Calculated properties

Ra3Ge4Se in No. 140 (spin-restricted) was studied in r2SCAN meta-GGA, where its theoretical energy gap equals 0.96 eV.

Within r2SCAN meta-GGA, La3GaC (011) in No. 62 is found to have a surface formation energy of 0.78 J/m^2.

Within HSE06 hybrid DFT, SnO (tin monoxide) in No. 29 is found to have a theoretical direct band gap of 2.63 eV. In experiments on SnO (P4/nmm), the smallest direct gap is 2.27 eV.

Within r2SCAN meta-GGA, W2OsN in P-6m2 is found to have a density ρ of 18.91 g/cc, a formation energy with respect to competing phases of -38 meV per atom, an atomisation energy per atom of 7.51 eV per atom and a DOS at the Fermi level of 0.34 per eV per atom.

Within HSE06 hybrid DFT, Rb3GdMgHfO6 in C2 is found to have a theoretical direct band gap of 5.06 eV and a theoretical band-gap energy (incl. SOC) of 5.00 eV.

Th2GeC in R-3m was studied in r2SCAN+rVV10, where its theoretical energy gap equals 0.00 eV.

Sr9YV6O26 in No. 6 was studied in r2SCAN+U, where its shear modulus equals 37 GPa and its elastic modulus (E) equals 95 GPa.

Ba2Pt2Al in No. 43 was studied in r2SCAN meta-GGA, where its bulk elastic modulus equals 54 GPa.

Within r2SCAN+rVV10, Bi3SbS6 in No. 11 is found to have a shear modulus of 10 GPa and an elastic modulus (E) of 27 GPa.

Within HSE06 hybrid DFT, BiGa(BO3)2 in No. 148 (remark: with spin-orbit coupling) is found to have a formation energy with respect to competing phases of 33 meV per atom.

Within r2SCAN+rVV10, NaSc18S21 in No. 189 is found to have a bulk elastic modulus of 59 GPa.

Zn5P2Se2 in No. 115 was studied in r2SCAN meta-GGA, where its optical dielectric constant calculated with r2SCAN equals 9.01.

Within r2SCAN+U+rVV10, tetragonal STO in No. 140 is found to have an enthalpy of formation of -3.48 eV per atom. Experimentally, SrTiO3 (Pm-3m) has a formation enthalpy of -1680.7 kJ/mol (298 K).

MnGaO3 in No. 12 was studied in HSE06 hybrid DFT, where its magnetic moment per atom equals 0.00 Bohr magnetons per atom.

LiGaO2 (lithium gallate) in No. 33 was studied in r2SCAN+rVV10, where its enthalpy of formation equals -2.25 eV per atom.

SeO3 in R-3 was studied in r2SCAN+rVV10, where its shear modulus equals 33 GPa and its elastic modulus (E) equals 84 GPa.

Within DD-r2SCANH with spin-orbit coupling, KNaNb2Te4 in Pnnm is found to have an energy by which the lowest direct gap exceeds the band gap with the DD-r2SCANH functional of 0.00 eV.

FeCo5Ga4 in No. 123 was studied in r2SCAN meta-GGA, where its enthalpy of formation equals -0.20 eV per atom.

La2NiHfO6 (110) in No. 14 was studied in r2SCAN+U, where its surface formation energy equals 1.38 J/m^2.

Ga(OH)2Cl in No. 14 was studied in HSE06 hybrid DFT, where its theoretical direct band gap equals 5.62 eV and its theoretical band-gap energy (incl. SOC) equals 5.62 eV.

hexagonal Mn5Si3 was studied in r2SCAN meta-GGA, where its largest site-resolved magnetic moment equals 3.25 Bohr magnetons, its Js equals 1.62 T, its magnitude of the spin polarization at the Fermi level equals 8 % and its min(E_non-FM) − EFM equals 88 meV per magnetic atom. When it is measured, the ordered moment is 2.3 μB (for Mn, the largest of the sites' moments).

Within r2SCAN, against HSE06's band edges, Al replacing Mg in MgGeWN4 in No. 146 is found to have a position of the defect's donor level below E_CBM of 0.61 eV and an energy separation between the deepest defect level and the nearest band edge of 0.61 eV.

LiTa3O3 in No. 221 was studied in r2SCAN meta-GGA, where its density ρ equals 12.68 g/cc, its formation energy with respect to competing phases equals 314 meV per atom, its atomisation energy per atom equals 6.65 eV per atom and its DOS at the Fermi level equals 0.51 per eV per atom.

Within HSE06 with spin-orbit coupling where it matters, at 300 K, chalcopyrite MgSiAs2 in I-42d is found to have a HSE06 hole DOS mass of 0.36 m₀.